Simulation summary

Calculations on SrLaAg$_2$Pb$_2$ in P$\bar{3}$m1 with PET-MAD-S 1.6 (machine-learned potential) yield a mean atomic volume of 28.7 A^3/atom.
With LDA, we obtain for Zr3CuZn2 in P4mm (remark: doubtful: it relaxed to a cell whose proportions differ from the given one's by over 8%) a mean atomic volume of 16.8 A^3/atom.
Calculations on Zn$_2$Ga$_2$O$_5$ in R3m with r2SCAN+D4 yield a m$_e$* of 0.23 m_0.
Calculations on ordered Ge$_{0.5}$Si$_{2.5}$N$_4$ in F$\bar{4}$3m (at 2 gigapascals) with evGW0@r2SCAN yield a theoretical smallest direct gap of 5.216 eV.
With SevenNet-l3i5 (machine-learned potential), we obtain for strontium hexafluoroplumbate in R$\bar{3}$ a bulk modulus of 12 GPa.
With GFN1-xTB (tight binding), we obtain for rhombohedral bismuth telluride (+3% [11$\bar{2}$0] uniaxial strain, lateral dimensions fixed) a minimum optical phonon frequency ω$_{min}$ at the Γ point (imaginary modes negative) of 42.81 cm^-1.
Calculations on trigonal selenium in P3$_1$21 (+1.5% (0001) biaxial strain) with rev-vdW-DF2 yield a theoretical smallest direct gap of 0.663 eV. As measured, unstrained Se (P3221) has a smallest direct gap of 1.95 eV (at an unstated temperature).
Calculations on LaRh$_2$B$_2$O in I4/mmm with HSE06 yield a minimum optical phonon frequency ω$_{min}$ at the Γ point (imaginary modes negative) of 115.7 cm^-1.
With RPA@r2SCAN, we obtain for LiNbIrTl in F$\bar{4}$3m an E$_f$ of -0.23 eV per atom.
With GW (G0W0 from r2SCAN), we obtain for ordered Cd$_{0.25}$Zn$_{0.75}$Te in R3m (+3% [11$\bar{2}$0] uniaxial strain) a theoretical smallest direct gap of 2.031 eV.
Calculations on BiTeF in P3m1 with r2SCAN+rVV10 yield an E$_f$ of -1.25 eV per atom.
With rVV10, we obtain for ZrSn$_3$Te$_8$ in P2/m a bulk modulus of 32 GPa.
Calculations on ordered Mg$_{0.5}$Zn$_{0.5}$O in P3m1 (+2% (0001) biaxial strain) with SCAN yield a mean atomic volume of 11.9 A^3/atom.
With rev-vdW-DF2, we obtain for AuPt in P-6m2 a DOS near E$_F$ (about ±0.2 eV) of 1.397 states/eV per atom and a ⟨v$_F$⟩ of 2.798 10⁵ m/s.
With PET-OMat-S (machine-learned potential), we obtain for NaAg$_4$Br$_5$ in I4/mmm an elastic stiffness coefficient c$_{44}$ of 9.02 GPa, a Poisson's ratio (Voigt–Reuss–Hill average) of 0.368, a v$_L$ (polycrystal) of 2.879 km s⁻¹, a shear sound speed (polycrystalline) of 1.315 km s⁻¹ and a Debye temperature derived from elastic moduli of 150.3 K.
Calculations on ordered Cd$_{0.2}$Zn$_{0.8}$Se$_{0.2}$Te$_{0.8}$ in R3m with PET-MAD-S 1.6 (machine-learned potential) yield an E$_f$ of -0.61 eV per atom.
With ωB97X, we obtain for Ga4NP3 in P-4m2 a theoretical E$_g$ of 5.90 eV.
Calculations on YCu2Sn in Fm-3m with PBEsol yield an E$_f$ of -0.40 eV per atom.
Calculations on TiS2 in R3m with HSE12 yield a theoretical smallest direct gap of 2.041 eV.
Calculations on Ga$_2$NAs in P3m1 (+0.5% (0001) biaxial strain) with LDA yield a mean atomic volume of 16.3 A^3/atom.
With r2SCAN, we obtain for SrPdSb in P$\bar{6}$m2 an E$_f$ of -1.02 eV per atom.
Calculations on Sc3AgAl2 in P4/mmm with PBEsol yield a bulk modulus of 84 GPa.
Calculations on IrNiCuAl in F$\bar{4}$3m (lattice parameters set to IrPtCuAl values) with r2SCAN yield a net spin moment of 0.04 μB/atom.
Calculations on MgScCu$_2$Ga$_2$ in P$\bar{3}$m1 with r2SCAN yield a lattice parameter a of 4.258 Å, a unit cell dimension c of 6.106 Å, a ρ of 5.815 g/cm3 and an avg. NN distance r$_{NN}$ of 2.602 Å.